{"formula": "monoclinic Zn2Mn3Ge5", "sg": "P21/m", "xc": "DFT-r2SCAN", "formation energy [eV/atom]": 0.0}
{"formula": "trigonal VTiS2", "sg": "P-3m1", "xc": "DFT-r2SCAN", "shear modulus [GPa]": 71, "Young's modulus [GPa]": 171}
{"formula": "tetragonal CuLu2O4", "sg": "I4/mmm", "xc": "DFT-HSE06", "calculated band gap [eV]": 2.6}
{"formula": "orthorhombic InNi5Sc12(101) slab", "sg": "Immm", "case": "spin polarization neglected", "xc": "DFT-r2SCAN", "work function [eV]": 3.8}
{"formula": "tetragonal WRu2O6", "sg": "P42/mnm", "xc": "DFT-HSE06", "formation energy [eV/atom]": -1.5}
{"formula": "triclinic MoInO3", "sg": "P-1", "xc": "DFT-r2SCAN", "density [g/cm³]": 7.07, "energy above competing phases [meV/atom]": 143, "cohesive energy [eV/atom]": 5.05}
{"formula": "triclinic CoGeS4", "sg": "P-1", "xc": "r²SCAN+rVV10", "formation energy [eV/atom]": -0.4}
{"formula": "monoclinic WZn3PrN5", "sg": "P21/c", "xc": "DFT-r2SCAN", "remark": "4f moments left out", "magnetic moment [μB/atom]": 0.0}
{"formula": "monoclinic TaIrO5", "sg": "P21/c", "xc": "r²SCAN+rVV10", "density [g/cm³]": 9.55, "energy above competing phases [meV/atom]": 64, "cohesive energy [eV/atom]": 6.24, "states at Fermi level [per eV per atom]": 0.22}
{"formula": "wurtzite GaN", "xc": "r²SCAN+rVV10", "shear modulus [GPa]": 114, "Young's modulus [GPa]": 287, "expt.": "shear modulus 121 GPa (wurtzite, single crystal, indentation), Young's modulus 320 GPa"}
{"formula": "KAlH4", "sg": "Pnma", "xc": "DFT-r2SCAN", "volume [Å³/atom]": 15, "expt.": "volume 16.02 Å³/atom (diffraction)"}
{"formula": "monoclinic FeLi2O3", "sg": "C2/m", "xc": "r²SCAN+U", "formation energy [eV/atom]": -1.9}